Compound & Space group & System & Functional & Remark & Result & experiment \\
\hline
monoclinic ordered Hf0.5Ti0.5Cl4 & P2, No. 3 & - & r²SCAN & - & calculated smallest direct gap 2.823 eV & - \\
wurtzite cadmium selenide & P63mc, No. 186 & - & r²SCAN & without LO-TO splitting & top optical phonon 184 cm-1 & - \\
cubic trinickel aluminide (Ni3Al) & Fm-3m, No. 225 & - & r²SCAN & - & mean Fermi velocity 3.105 10⁵ m/s & - \\
2H delafossite copper indium oxide & - & - & r²SCAN & - & volume 13.7 Å³/atom & CuInO2 (R-3m): volume = 13.60 Å³/atom (diffraction) \\
trigonal Hg3Zn3S5Se & P3m1, No. 156 & +2% equibiaxial strain in (0001), other strain components zero & WC & - & energy relative to the unstrained cell 7.369 meV/atom; mean in-plane stress, positive in tension 2.436 GPa & - \\
trigonal ordered Sn0.375Ge0.375Si0.25 & P3m1, No. 156 & - & PBE & - & density of states within about 0.2 eV of the Fermi level 0.065 states/eV per atom & - \\
PtCoNi2Si4 & Pm & -1.6% uniaxial strain along [010] & PBEsol & - & calculated band gap 0.00 eV & - \\
hexagonal ordered Mg0.5Zn0.5O & P-6m2, No. 187 & - & PBE0@PBE & - & calculated band gap 3.76 eV & Mg0.5Zn0.5O (alloy): band gap = 4.5 eV (film) \\
tetragonal RbNaS & P4/nmm, No. 129 & - & PBEsol & - & energy of formation -1.09 eV/atom & - \\
Nb3S4Se2 & - & nanosheet & GFN1-xTB (tight binding) & - & density of states within about 0.2 eV of the Fermi level 1.519 states/eV per atom & - \\
SmYO2F2 & R3m & - & SevenNet-0 (machine-learned potential) & - & volume 14.0 Å³/atom & - \\
MgZnTi2O6 & R3 & -0.5% biaxial strain in the (0001) plane & PBE+U & doubtful: it includes the strain energy of another functional's geometry & energy relative to the unstrained cell 1.363 meV/atom & - \\
GaAl2 & I4/mmm & at 4 GPa & PBEsol & without LO-TO splitting & top optical phonon 304 cm-1 & - \\
tetragonal BiSmCuO4 & I4mm, No. 107 & uniaxial [100] strain of +0.8% & PBE & - & net moment 0.69 μB/atom & - \\
cubic germanium monoselenide (GeSe) & F-43m, No. 216 & - & rev-vdW-DF2 & - & density of states within about 0.2 eV of the Fermi level 0.200 states/eV per atom; mean Fermi velocity 3.634 10⁵ m/s; energy relative to the rocksalt structure 301.6 meV/atom & - \\
orthorhombic MoSb2 & Pnnm, No. 58 & biaxial ε∥ = +1.6%, (001) plane & PBEsol & - & mean in-plane stress, positive in tension 0.102 GPa & - \\
tetragonal Pt2Cu3Al5 & P4/mmm, No. 123 & biaxial ε∥ = -0.75%, (001) plane & PBE & - & energy relative to the unstrained cell 0.639 meV/atom; mean in-plane stress, positive in tension -1.164 GPa & - \\
Ru2Co2Cu3Al7 & P4mm & +2.4% biaxial strain in the (001) plane & PBE & - & net moment 0.02 μB/atom & - \\
bismuth triselenide (Bi2Se3) & - & nanosheet & PBE+D3(BJ) & - & ionization energy 5.95 eV & - \\
KLuS2 & R-3m & - & PBEsol & - & hole mass (harmonic mean over directions) 0.467 m_e & - \\
orthorhombic NbW2MoC4 & Cmm2, No. 35 & - & PBE & - & volume 10.7 Å³/atom & - \\
rhombohedral silver hydrogen fluoride (AgHF2) & R-3m, No. 166 & - & SevenNet-l3i5 (machine-learned potential) & without LO-TO splitting & top optical phonon 1270 cm-1 & - \\
ZnSnO2 & Pmm2 & at 2 GPa & PBE+D3(BJ) & - & calculated band gap 1.22 eV & - \\
hexagonal MoReP2Cl2 & P-6m2, No. 187 & under 3 GPa pressure & PBE+D3(BJ) & - & lattice constant a 2.962 Å; lattice constant c 12.47 Å; density 7.271 g/cm³; mean distance to the nearest neighbour 2.488 Å; shortest distance from P to its first shell of neighbours 2.450 Å; longest distance from P to its first shell of neighbours 2.450 Å & - \\
orthorhombic TaMoNbWN4 & Pmm2, No. 25 & - & r²SCAN & - & density of states within about 0.2 eV of the Fermi level 0.383 states/eV per atom & - \\
cubic CoHfF6 & Fm-3m, No. 225 & - & PET-OMat-S (machine-learned potential) & - & longitudinal speed of sound in a polycrystal 5.301 km/s; transverse speed of sound in a polycrystal 2.699 km/s; elastic Debye temperature 352.9 K & - \\
orthorhombic MoNbAg2Al4 & Pmm2, No. 25 & - & PBEsol & - & density of states within about 0.2 eV of the Fermi level 0.603 states/eV per atom & - \\
hexagonal WMoS2Se2 & P-6m2, No. 187 & - & LDA & - & elastic constant C13 12.37 GPa; elastic constant C33 54.60 GPa; elastic constant C44 21.18 GPa; Poisson's ratio (Hill average) 0.197 & - \\
orthorhombic BaEuAl8 & Cmmm, No. 65 & - & HSE06 & - & largest spin moment on one atom 6.717 μB & - \\
orthorhombic HfNb3O8 & Immm, No. 71 & - & PW91 & - & density of states within about 0.4 eV of the Fermi level 0.489 states/eV per atom & - \\
Ruddlesden–Popper Sr3Ti2O7 & I4/mmm & +2% biaxial strain in the (001) plane, other dimensions held & PBE & - & mean electron mass 0.66 m_e & - \\
monoclinic WMo3SeTe7 & Pm, No. 6 & +2.4% equibiaxial strain in (001), other strain components zero & rev-vdW-DF2 & - & calculated band gap 0.00 eV & - \\